First-principles data

chalcopyrite copper indium sulfide in #122
functional: r2SCAN+D3(BJ)
calculated smallest direct gap: 0.241 eV
expt.: band gap = 1.5 eV (optical absorption and thermoreflectance)

Mg3Zn2HgO6 (100) surface in #5, 14.7 Å film
functional: PBE+U+D3(BJ)
surface energy: 1.33 J/m2

InTe (indium monotelluride) in #12, (010) face, 6.7 Å film
functional: PBE+D3(BJ)
electron affinity: 4.58 eV

PbSnSTe in #160
functional: DFT (PBE)
calculated smallest direct gap: 0.281 eV

Cs2S3 (dicesium trisulfide) in #36
functional: DFT (PBEsol)
lattice constant a: 7.558 Å
lattice constant b: 10.97 Å
lattice constant c: 7.942 Å
density: 3.652 g/cm³
mean distance to the nearest neighbour: 2.601 Å
shortest distance between two atoms: 2.087 Å
expt.: a = 7.712, b = 10.939, c = 8.111 Å (diffraction, on the paper's own axes), density = 3.47 g/cm³

InGa4As4Sb (11-20) surface in #160, 4.1 Å film
functional: PBE+D3(BJ)
electron affinity: 3.53 eV

Mn2As (dimanganese arsenide), (100) surface slab, about 7 Å thick, with Fe for the outermost Mn
functional: DFT (PBE)
net magnetic moment: 1.67 μB/atom

ScVB2 in #11
functional: PET-OMat-S (machine-learned potential)
volume: 11.0 Å³/atom

TiSi in Cmmm, (100) surface, 9.1 Å film
functional: PET-MAD-S 1.6 (machine-learned potential)
surface energy: 1.74 J/m2

TaWSSe3 in P3m1, neutral S interstitial, 24-atom cell
functional: rVV10
remark: doubtful: the average over energy may be far from the value at the Fermi level itself, and can even change the other way
density of states within about 0.4 eV of the Fermi level: 0.301 states/eV per atom

Cd2HgZn2S5 (11-20) surface in #160, 6.0 Å film
functional: r2SCAN+rVV10
electron affinity: 4.04 eV

Cu2Sb (dicopper antimonide) in #129, Sb-site Ge (GeSb), 1 in 8
functional: DFT (PBEsol)
substitution energy: 0.18 eV